Computed values

We ran DFT (LDA) on C₅Hf₄W [R-3m] (remark: doubtful: it includes the strain energy of another functional's geometry) and found that its formation energy is -0.87 eV/atom.

We ran DFT-PBE on AuCa₂N [Fm-3m] (at 10 GPa) and found that its calculated band gap is 0.20 eV.

We ran PBE+D3(BJ) on ordered WSe₀.₅Te₁.₅ [P-3m1] (at 2 GPa) and found that its lattice constant a is 3.407 Å, its lattice constant c is 26.45 Å, its density is 10.36 g/cm³, its mean distance to the nearest neighbour is 2.651 Å, its shortest distance from Te to its first shell of neighbours is 2.701 Å and its longest distance from Te to its first shell of neighbours is 2.708 Å.

We ran SevenNet-0 (machine-learned potential) on ordered Mg₀.₅Zn₀.₅SnO₃ [R3] (at 4 GPa) and found that its volume is 11.5 Å³/atom.

When a two-dimensional (2D) nanosheet of GeSe (-3% in-plane biaxial strain) is calculated with DFT-HSE06, the ionization potential is 4.24 eV.

We ran DFT-PBEsol on BiMn [P6₃/mmc] (at 4.5 GPa) and found that its change in volume is -5.878 %.

When O₅SnW [Pmc2₁] (biaxially strained by +1.6% in the (100) plane, cell otherwise fixed) is calculated with DFT-PBE (remark: doubtful), the hole mass (harmonic mean over directions) is 3.972 m_e.

When a two-dimensional (2D) nanosheet of Br₃ClCuMg is calculated with DFT-PBEsol (remark: doubtful), the work function is 6.41 eV.

When CsO [Immm] (on the lattice of RbO) is calculated with optB86b-vdW, the calculated smallest direct gap is 1.935 eV.

We ran MACE-MPA-0 (machine-learned potential) on AsCl₂CsSr₂ [P-6m2] (strained +1.5% in shear between [0001] and [1-100]) and found that its lowest optical phonon at the zone centre (negative if imaginary) is 23.72 cm⁻¹.

When ClCsI₂Pb [Pmmm] is calculated with WC, the volume is 41.2 Å³/atom.

Experiment gives unstrained Na2SiO3 (Cmc21) a volume of 12.58 Å³/atom (diffraction). We ran PET-MAD-S 1.6 (machine-learned potential) on Na2SiO3 [Cmc21] (+1.2% biaxial strain in the (010) plane) and found that its volume is 12.9 Å³/atom.